## Al6P5As (P3m1, no. 156), pressurized to 1 GPa
DFT-PBE results
computed direct band gap: 2.235 eV

## ScV2N2Br (P-6m2, no. 187), +1.5% [1-100] uniaxial strain
DFT-PBEsol results
mean transverse normal strain: -0.245 %

## YH3 (Pm-3m)
PET-OMat-S (machine-learned potential) results
volume per atom: 19.3 A^3/atom
experiment: YH3 (P-3c1): volume = 9.57 Å³/atom (diffraction)

## gallium scandium nitride Ga5ScN6 (R3, no. 146), lattice parameters set to Ga5AlN6 values
DFT-r2SCAN results
lowest zone-center optical phonon frequency (negative if imaginary): 139.2 cm^-1

## Cu2Ag5In3 (Pm)
DFT (LDA) results
DOS near E_F (about ±0.2 eV): 0.329 states/eV per atom

## anatase (titanium(IV) oxide)
DFT (LDA) results
computed E_gap: 2.08 eV
experiment: band gap = 3.2 eV (anatase, bulk value)

## NbCrCSi (R3m, no. 160), pressurized to 6 GPa
PET-OMat-S (machine-learned potential) results
volume per atom: 12.3 A^3/atom

## defect chalcopyrite cadmium gallium telluride (I-4, no. 82)
PBEsol+D3 results
computed E_gap: 1.13 eV

## BiSbO4 (I41/a)
DFT-PBE results
ΔH_f: -1.29 eV per atom

## ordered W0.5Mo0.5C (R-3m, no. 166)
DFT-PBEsol results
DOS near E_F (about ±0.2 eV): 0.566 states/eV per atom
Fermi-surface average of v_F: 6.250 10⁵ m/s

## MgY2S4 (P-6m2)
DFT-PBE results
bulk modulus B_0: 53 GPa

## body-centered cubic titanium
DFT-PBE results
volume per atom: 17.3 A^3/atom
experiment: volume = 17.68 Å³/atom (298 K, diffraction)

## Cd3CTe (Pmmm, no. 47)
DFT-PBE results
ΔH_f: 0.53 eV per atom

## Ti2VCN2 (C2, no. 5), chemically ordered, C2
GFN1-xTB (tight binding) results
G_VRH: 121.0 GPa
E_Hill: 311.1 GPa
ω_max(Γ) of the simulation cell: 632.7 cm^-1
energy difference ΔE with respect to the Immm ordered configuration: 14.54 meV/atom
Voigt-Reuss-Hill Poisson ratio ν_VRH: 0.286
aggregate compressional wave velocity V_P: 8.247 km s⁻¹

## tin platinum sulfide SnPt2S6, 2D sheet, lattice parameters set to SnPt2Se6 values
DFT-PBE results
ionisation energy: 6.40 eV

## Ca3SSe2 (P-6m2, no. 187), ordered, space group P-6m2, 19% unlike pairs
DFT-PBE results
total energy with respect to the P-6m2 configuration with 38% unlike-atom pairs: -9.705 meV/atom

## potassium indium telluride KInTe2 (I4/mcm, no. 140), (110) plane strained biaxially by +4.5%
PET-MAD-S 1.6 (machine-learned potential) results
elastic strain energy: 18.61 meV/atom
mean in-plane normal stress in the tension-positive convention: 1.765 GPa

## Co3Fe intermetallic (Pm-3m, no. 221)
PW91 results
net magnetization: 1.84 μB per atom

## PbSi3Ge4 (Pm)
DFT-PBE results
Pb-site bond length averaged over the 4 nearest neighbours: 2.638 Å

## ordered CuCl0.5Br0.5 (Amm2, no. 38)
DFT-PBEsol results
ΔH_f: -0.21 eV per atom

## lead magnesium iodide PbMg2I6 (R3m, no. 160), -0.8% [0001] uniaxial strain
PBE+D3(BJ) results
mean transverse normal strain: 0.120 %

## CrVO4-type PVO4, (001) plane strained biaxially by -0.75%
DFT-PBEsol results
computed E_gap: 0.00 eV

## ordered Mg0.5Zn0.5O (R3m, no. 160), (10-10) plane strained biaxially by -2%
DFT-PBE results
computed E_gap: 1.62 eV
experiment: Mg0.5Zn0.5O (alloy): band gap = 4.5 eV (film)

## ScGe2SbTe5 (P3m1, no. 156), +1% [11-20] uniaxial strain
rev-vdW-DF2 results
volume per atom: 29.3 A^3/atom